formula  symmetry  case  functional  remark  result  lab value
Y5Sb4  I4/m  -  r²SCAN  -  G 32 GPa; E-modulus 80 GPa  -
TaMoN  P4/nmm  -  r²SCAN  -  α²F-weighted log-average phonon energy from r2SCAN 21.8 meV; London magnetic penetration depth of the defect-free crystal from r2SCAN 42 nm; ξ_clean (r²SCAN) 1601 nm; relative spread of the superconducting gap Δ_k across the Fermi surface in r2SCAN 257 %; λ⟨ω²⟩ (r2SCAN) 385 meV²  -
EuAgF4  I41/amd  (112) facet  r²SCAN  -  surface energy σ 0.44 J/m^2  -
K4CdAs2  R-3m  -  r2SCAN+rVV10  -  bulk modulus B 17 GPa  -
Al3AsSe3  Cm  -  r2SCAN+rVV10  -  bulk modulus B 47 GPa  -
Li4Ni3Ti3Sb2O16  Cm  -  r2SCAN+U  -  magnetic moment 0.00 μB per atom  -
Na6Ca3U2O12  C2  (26-1) facet  r²SCAN  may be polar  surface energy σ 0.77 J/m^2  -
MgCoNi  Amm2  -  r2SCAN+rVV10  -  magnetic moment 0.66 μB per atom  -
copper niobate (CuNb2O6)  P42/mnm  -  r²SCAN  -  ΔE_f -2.37 eV per atom  -
KCo2Se2  I4/mmm  -  r²SCAN  -  volume 20.9 Å³/atom  -
CsCo3O6  C2/m  -  r2SCAN+U  -  mass per unit volume 4.65 g/cc; formation energy with respect to competing phases -2 meV/atom  -
Mn2Co3Al  P-3m1  (10-13) facet  r²SCAN  -  E_vac − E_F 4.46 eV  -
HfNb2H4  I41/a  -  r²SCAN  -  ΔE_f -0.33 eV per atom  -
Al2CS  I-42d  -  r²SCAN  -  mean time between polar phonon emissions by a hot electron 12.0 fs; hot-electron energy loss rate due to polar optical phonons 6.403 eV/ps; effective mass m* of hot electrons 0.347 m₀; inverse effective permittivity 1/ε(∞) − 1/ε(0) for cooling by polar phonon emission 0.0651  -
TiMnPt2  I4/mmm  -  r²SCAN  -  mass per unit volume 13.63 g/cc; formation energy with respect to competing phases 7 meV/atom; energy of cohesion 5.69 eV per atom; N(E_F) 0.50 per eV per atom  -
Mg2CdO3  P-3m1  -  HSE06  -  magnetic moment 0.00 μB per atom  -
tetraphosphorus decasulfide (P4S10)  P-1  -  r2SCAN+D4  -  magnetic moment 0.00 μB per atom  -
Mg3In  P63/mmc  -  r²SCAN  -  ΔE_f -0.11 eV per atom  -
Mn2Al5  P63/mmc  (21-32) facet  r²SCAN  -  surface energy σ 1.56 J/m^2  -
Ba2CrO5  C2/m  -  HSE06  -  calculated bandgap energy 2.35 eV  -
clinopyroxene calcium magnesium metasilicate  -  -  DD-RSH-CAM  -  calculated bandgap energy 9.26 eV  -
KBiTe2  R-3m  -  r2SCAN+rVV10  -  mass per unit volume 5.75 g/cc; formation energy with respect to competing phases -60 meV/atom; energy of cohesion 2.85 eV per atom  -
LiAgO  I4/mmm  (110) surface  r²SCAN  -  VBM depth below vacuum 4.49 eV  -
ordered MgTe0.8Se0.2  I4/mmm  -  HSE06  -  calculated bandgap energy 1.26 eV  -
Ba4AsBr5  Immm  -  r²SCAN  -  bulk modulus B 22 GPa  -
Li3VO4  Pmn21  -  r²SCAN  -  volume 10.5 Å³/atom  volume = 10.65 Å³/atom (diffraction)
Mo5Ge3  I4/mcm  -  r²SCAN  -  first-stage gravimetric S uptake capacity 32.2 %  -
AgCrSe2  R3m  u: 1.0  the RPA on the spins' coupling (on r2SCAN+U's orbitals)  too small to rank the orders  E_AFM − E_FM (RPA) -1 meV per magnetic atom  -
TiNb3N4  Pm-3m  -  r²SCAN  -  mass per unit volume 7.60 g/cc; formation energy with respect to competing phases 178 meV/atom; energy of cohesion 6.70 eV per atom; N(E_F) 0.46 per eV per atom  -
orthorhombic BaZn2As2  -  -  r2SCAN+rVV10  -  mass per unit volume 6.09 g/cc; formation energy with respect to competing phases -121 meV/atom; energy of cohesion 3.19 eV per atom  -
NaBiHf2O6  Pmn21  -  HSE06  -  magnetic moment 0.00 μB per atom  -
Hf5TaOs4  P4/mmm  -  r²SCAN  -  mass per unit volume 17.28 g/cc; energy of cohesion 7.82 eV per atom; N(E_F) 0.43 per eV per atom  -